Compound & Space group & Case & Functional & Remark & Result & measured \\
\hline
WCo2Al & P4/mmm & - & DFT-PBEsol & - & elastic tensor component C$_{13}$ 174.2 GPa; elastic tensor component C$_{33}$ 357.8 GPa; elastic tensor component C$_{44}$ 185.1 GPa; VRH Poisson's ratio 0.254; longitudinal sound velocity v$_l$ (polycrystalline) 6.208 km/s; aggregate shear-wave velocity V$_S$ 3.566 km/s & - \\
BaInGe & P3m1 & (11-20) surface, 9.1 Å film & mBEEF & - & WF 3.6 eV & - \\
Sc$_3$CoAu$_2$ & P4/mmm, no. 123 & Zn$_\text{Au}$ center, 25% Zn & PBEsol+DMFT & - & maximum PM-phase persistent d-shell moment 0.400 μB; maximum short-time (τ = 0) d-shell moment 1.465 μB & - \\
L10 AuCu & P4/mmm & Ge substituting for Au, 1 in 16 & BEEF-vdW & doubtful: it includes the strain energy of another functional's geometry & substitution energy 0.2 eV & - \\
NiAs-type AlP & P63/mmc & Si substituting for P, 4.17% Si & DFT (r2SCAN) & - & average DOS within approximately ±0.4 eV of the Fermi level 0.180 states/eV per atom & - \\
TiNb$_3$C$_2$As$_2$ & P3m1, no. 156 & - & DFT (r2SCAN) & - & length of lattice vector a 3.307 Å; c-axis length 11.88 Å; crystal density 7.384 g cm⁻³; mean nearest-neighbour distance 2.322 Å; minimum atomic pair distance r$_{min}$ 2.189 Å & - \\
LaZnSi & P6$_3$/mmc, no. 194 & - & SevenNet-l3i5 (machine-learned potential) & - & elastic tensor component C$_{44}$ 31.32 GPa; VRH Poisson's ratio 0.313; longitudinal sound velocity v$_l$ (polycrystalline) 4.418 km/s; aggregate shear-wave velocity V$_S$ 2.307 km/s; Debye temperature derived from elastic moduli 271.5 K & - \\
(100) SrCa$_2$Ga$_2$ surface & I4/mmm, no. 139 & 14.5 Å film & hybrid DFT (HSE06) & - & calculated energy gap 0.0 eV & - \\
Ag$_2$Cu$_3$ & R$\bar{3}$m, no. 166 & - & DFT (r2SCAN) & - & enthalpy of formation 0.1 eV/atom & - \\
LaCu2P2 & - & (10-11) film, about 12 Å thick (on the ordered crystal's own axes), with Hf for the outermost La & hybrid DFT (HSE06) & - & calculated energy gap 0.0 eV & - \\
(010) K$_5$AuCl$_4$ surface & C2/m, no. 12 & 8.9 Å film & HSE12s+SOC & - & EA 1.4 eV & - \\
CaPd2GaGe & P4/nmm & (100) surface, 4.2 Å film & vdW-DF-cx & - & WF 3.5 eV & - \\
(110) Ba$_4$AsSe$_2$ surface & Cmcm, no. 63 & 8.7 Å film & hybrid DFT (HSE06) & - & calculated energy gap 0.2 eV & - \\
NbW$_4$S$_8$Se$_2$ & Cm, no. 8 & two-dimensional crystal, 2 layers & DFT (r2SCAN) & - & WF 5.8 eV & - \\
Zr$_4$S$_7$Se & Cm, no. 8 & - & HSE06+D3 & - & calculated minimum direct band gap 1.680 eV & - \\
TiSi2 & P3212 & Pb substituting for Si, 1 in 18 & SOGGA & doubtful: it includes the strain energy of another functional's geometry & substitution energy 2.6 eV & - \\
Sc$_4$Si$_3$ & I$\bar{4}$3d, no. 220 & C$_\text{Si}$ center, 1 in 12 & hybrid DFT (HSE06) & - & average DOS within approximately ±0.4 eV of the Fermi level 0.330 states/eV per atom & - \\
RuNi$_4$Al$_5$ & P4/mmm, no. 123 & - & MACE-MPA-0 (machine-learned potential) & - & elastic tensor component C$_{44}$ 108.9 GPa; VRH Poisson's ratio 0.294; longitudinal sound velocity v$_l$ (polycrystalline) 6.698 km/s; aggregate shear-wave velocity V$_S$ 3.617 km/s; Debye temperature derived from elastic moduli 519.4 K & - \\
Ag5SF4 & I4/m & (110) surface, 11.0 Å film & vdW-DF-cx & - & average DOS within approximately ±0.2 eV of the Fermi level 0.458 states/eV per atom & - \\
AuCuGe$_4$P$_4$ & P2/c, no. 13 & - & DFT (r2SCAN) & - & V/N 19 Å³/atom & - \\
YCu$_3$Al$_2$ & P6/mmm, no. 191 & V$_\text{Cu}^{×}$ center, 36-atom cell, from the pure elements & DFT (r2SCAN) & - & defect formation energy 1.6 eV & - \\
Y$_5$Co$_2$Si & Fmmm, no. 69 & La$_\text{Y}$ center (5-fold site), 1 in 20 & hybrid DFT (HSE06) & - & substitution energy -0.1 eV & - \\
(100) CaPtCuGa$_2$ surface & I$\bar{4}$m2, no. 119 & 4.1 Å film & hybrid DFT (HSE06) & doubtful: it includes the strain energy of another functional's geometry & surface energy per unit area 0.9 J/m2 & - \\
Ba$_2$NCl & R$\bar{3}$m, no. 166 & - & hybrid DFT (HSE06) & - & calculated largest gap near E$_F$ 1.960 eV; calculated energy gap between occupied and unoccupied states 1.960 eV & - \\
Zr$_2$TiMoSe$_8$ & C2/m, no. 12 & two-dimensional crystal, 2 layers & r2SCAN+rVV10 & - & mean nearest-neighbour distance 2.580 Å; thickness between the outermost atoms 9.372 Å; average interlayer spacing 6.140 Å & - \\
ZrTiPd$_2$Cu$_2$Al$_2$ & P$\bar{4}$m2, no. 115 & W$_\text{Ti}$ center, 1 in 4 & DFT-PBEsol & - & substitution energy 2.2 eV & - \\
Pt$_4$Pd$_5$Zn$_4$ & - & (110) surface slab, about 14 Å thick (on the ordered crystal's own axes), with Ni for the outermost Pt & HISS & - & total magnetic moment per atom 0.1 μB/atom & - \\
MgMoSe4 & P2/c & - & AM05 & - & average DOS within approximately ±0.4 eV of the Fermi level 0.469 states/eV per atom & - \\
Y$_4$As$_3$Te & P6$_3$/mmc, no. 194 & I$_\text{Te}$ center, 1 in 6 & DFT (LDA) & - & average DOS within approximately ±0.4 eV of the Fermi level 0.296 states/eV per atom & - \\
(11$\bar{2}$0) TiCuAl surface & P$\bar{6}$m2, no. 187 & 4.2 Å film & DFT (r2SCAN) & - & mean nearest-neighbour distance 2.554 Å; slab thickness between the outermost nuclei 2.611 Å; minimum atomic pair distance r$_{min}$ 2.530 Å & - \\
Cu$_2$SiS$_3$ & Fdd2, no. 43 & - & hybrid DFT (HSE06) & - & calculated largest gap near E$_F$ 2.176 eV; calculated energy gap between occupied and unoccupied states 2.176 eV & Cu2SiS3 (Cc): band gap 2.56 eV (powder) \\
CaInAs & P4/nmm & - & OFR2 & - & average DOS within approximately ±0.2 eV of the Fermi level 0.298 states/eV per atom & - \\